DFT results

[DFT-PBEsol] Fe4Ni (#139): ΔHf = 0.05 eV atom⁻¹
[DFT-PBE] TiCrAlC (P-6m2), P3m1 order with 0% unlike pairs (remark: doubtful: it includes the strain energy of another functional's geometry): relative energy E_rel (reference: P63mc ordering) = 29.14 meV atom⁻¹
[DFT-PBEsol] YScInN3 (#156), under biaxial strain of +1.6% in the (10-10) plane, other dimensions fixed (remark: without LO-TO splitting): ω_max(Γ) = 566 cm-1
[DFT-PBEsol] beta1-Cu3Al: atomic volume = 12.1 Å3/atom
[PET-OMat-S (machine-learned potential)] Mg2Hg4S5Se (#156): B0 = 49 GPa
[DFT-PBE] ScBiTi2O6 (#146): ΔHf = -2.55 eV atom⁻¹
[PET-OMat-S (machine-learned potential)] TiTaHfAl9 (#42): ΔHf = -0.36 eV atom⁻¹
[PW91] InGa2ScN4 (#156) (remark: doubtful: it includes the strain energy of another functional's geometry): ΔHf = -0.55 eV atom⁻¹
[DFT (LDA)] L12 PdAu3 (Pm-3m): ΔHf = -0.07 eV atom⁻¹ [expt.: PdAu3 (alloy, Fm-3m): formation enthalpy -32 kJ/mol, or -0.082 eV/atom (298 K, direct reaction calorimetry)]
[CHGNet 0.3.0 (machine-learned potential)] Cd3ZnS4 (#215): Voigt–Reuss–Hill shear modulus = 10.87 GPa, VRH-averaged elastic modulus E = 30.52 GPa, C11 = 63.33 GPa, C12 = 47.92 GPa, C44 = 13.68 GPa, Poisson's ratio from the Hill-averaged bulk and shear moduli = 0.404
[EAM (force field)] FePt2Pd (#123) (remark: not the ground state): Voigt–Reuss–Hill shear modulus = 73.90 GPa, VRH-averaged elastic modulus E = 202.5 GPa, C11 = 319.7 GPa, C12 = 226.2 GPa, C13 = 230.0 GPa, C33 = 331.0 GPa
[DFT (LDA)] TaNbP2 (#7) (remark: doubtful: it includes the strain energy of another functional's geometry): ΔHf = -1.09 eV atom⁻¹
[DFT (LDA)] CoAg2Al (P3m1): N(E) within ~0.2 eV of EF = 0.649 states/eV per atom, Fermi velocity averaged over the Fermi surface = 3.848 10⁵ m/s, spin polarization near the Fermi level = -42.25 %
[DFT-r2SCAN] O'3-sodium nickel oxide (#12), (001) biaxial strain, ε = -2.4% (remark: doubtful: the gap is so narrow that the bands may be crossed or inverted): calculated Eg = 0.10 eV
[B3PW91] Cd3HgS3Se (Pm), +3% uniaxial strain along [001], other dimensions held: calculated minimum direct energy gap = 1.495 eV
[rigid-ion Morse (force field)] brookite titanium dioxide (#61), (001) biaxial strain, ε = -1.5%: atomic volume = 10.6 Å3/atom [expt.: unstrained TiO2 (Pbca): volume 10.72 Å³/atom (diffraction)]